[DFT-PBEsol] Ir₂Cu₃ (C2/m): density of states within about 0.4 eV of the Fermi level = 0.642 states/eV per atom, highest zone-centre vibration of the computed cell = 257.9 cm⁻¹
[GW (G0W0@PBE)] Al₃BP₃Sb (Amm2): theoretical band gap = 1.35 eV
[DFT (LDA)] Zr₂CuGe (P4/mmm), with the lattice vectors of Ti₂CuGe: density of states within about 0.2 eV of the Fermi level = 0.659 states/eV per atom
[DFT-PBEsol] CuAl₃P₂Se₂ (P4̄m2) (remark: without LO-TO splitting): highest zone-center phonon = 445 cm-1
[TM] Ta3Co3Rh2 (Amm2): density of states within about 0.4 eV of the Fermi level = 0.876 states/eV per atom, energy of mixing from Ta3Rh5 and Ta3Co5 in the Cmmm structure = 28.21 meV/atom
[DFT (LDA)] B2 KH, ε_biax = -1.2% in the (001) plane: static dielectric constant = 9.0
[DFT-r2SCAN] Cs2AgScBr6 (Fm-3m): theoretical band gap = 3.22 eV
[HSEsol] Hf₂CoN (Cmcm), -1.6% strain applied along the [010] axis: density of states within about 0.2 eV of the Fermi level = 0.333 states/eV per atom, energy relative to the unstrained cell = 3.075 meV/atom, uniaxial stress, positive in tension = -4.667 GPa
[r2SCAN+D3(BJ)-ATM] Li₂PdO₃ (C2/m): formation energy = -1.48 eV/atom
[PET-OMat-S (machine-learned potential)] Ba₃Lu₂S₆ (I4/mmm): volume = 29.8 Å³/atom
[DFT-PBEsol] Hf₂CrN (P6₃/mmc) (remark: not the ground state): theoretical band gap = 0.00 eV
[DFT-r2SCAN] ZrTa₂W₃ (P4/mmm): resistivity times mean free path, ρλ (along c) = 12.53 10⁻¹⁶ Ω m²
[optPBE-vdW] VZrS₃Se (Cm): volume = 21.7 Å³/atom
[DFT-r2SCAN] NaLi₂PBr₆ (R3̄) (remark: without LO-TO splitting): highest zone-center phonon = 336 cm-1
[rVV10] Pb3O4 (P21/c): lowest optical phonon at the zone centre (negative if imaginary) = 47.26 cm⁻¹
[DFT-r2SCAN] Zr₃In₂Al (P4/mmm): resistivity times mean free path, ρλ (along c) = 38.12 10⁻¹⁶ Ω m²
[DFT-HSE06] SrYIr₄ (F4̄3m): Poisson's ratio (Hill average) = 0.344, longitudinal speed of sound in a polycrystal = 4.395 km/s, transverse speed of sound in a polycrystal = 2.142 km/s, elastic Debye temperature = 272.3 K
[SevenNet-0+D3(BJ) (machine-learned potential)] NaH₂I (P2₁/m): formation energy = -0.75 eV/atom
[HISS] Hf₃Al₂B₄ (R32), -1.6% strain applied along the [11̄00] axis: density of states within about 0.2 eV of the Fermi level = 0.103 states/eV per atom, energy relative to the unstrained cell = 3.335 meV/atom, uniaxial stress, positive in tension = -5.532 GPa
[DFT-PBEsol] Sr₂Cd₂SiGe (P4mm): bulk modulus = 48 GPa
[DFT-PBEsol] VNiGa2 (P4/mmm): formation energy = -0.32 eV/atom
[DFT-r2SCAN] Mg₂Hg₂STe₃ (Pmm2) (remark: without LO-TO splitting): highest zone-center phonon = 340 cm-1
[optB86b-vdW] Cs2SrZn2Se3S (Cm) (remark: doubtful: it includes the strain energy of another functional's geometry): energy of mixing from Cs2SrZn2Se4 and Cs2SrZn2S4 in the C2/m structure = 9.885 meV/atom
[DFT-PBEsol] alpha-Si₃N₄ (P31c), under +2.25% shear between [0001] and [112̄0]: lowest optical phonon at the zone centre (negative if imaginary) = 190.3 cm⁻¹, mean electronic relative permittivity = 4.332, long-wavelength refractive index (mean over directions) = 2.081 [experiment: unstrained Si3N4 (amorphous): electronic permittivity = 4.2; unstrained Si3N4 (α, P31c): refractive index = 2.1 (single crystal)]
[DFT-PBEsol] Rh₂PtCu₂Al₃ (Cmm2): elastic Debye temperature = 351.5 K
[DFT-PBEsol] BaZrO3 (Imma): volume = 14.6 Å³/atom [experiment: BaZrO3 (Pm-3m): volume = 14.73 Å³/atom (diffraction)]
[DFT-HSE06] Ga3AlAs3Sb (Amm2): bulk modulus = 67 GPa
[GFN1-xTB (tight binding)] AlB₃N₄ (P4̄3m): volume = 7.2 Å³/atom
[vdW-DF2] ZnInPTe (R3m): volume = 30.3 Å³/atom
[DFT-HSE06] AlSiCN (P3m1), -0.8% strain applied along the [112̄0] axis: theoretical smallest direct gap = 5.394 eV
[DFT-PBEsol] Nb₃Ag₂ (I4/mmm): density of states within about 0.2 eV of the Fermi level = 0.671 states/eV per atom, shear modulus (Hill average) = 63.30 GPa, Young's modulus (Hill average) = 168.2 GPa, elastic constant C11 = 233.1 GPa, elastic constant C12 = 145.4 GPa, elastic constant C13 = 121.6 GPa
[DFT-r2SCAN] LuMgTi₄Co₆ (I4/mmm) (remark: doubtful): density = 7.330 g/cm³, mean distance to the nearest neighbour = 2.559 Å, lattice constant a = 4.263 Å, lattice constant c = 18.55 Å, mean distance from the Mg site to its 14 nearest neighbours = 2.903 Å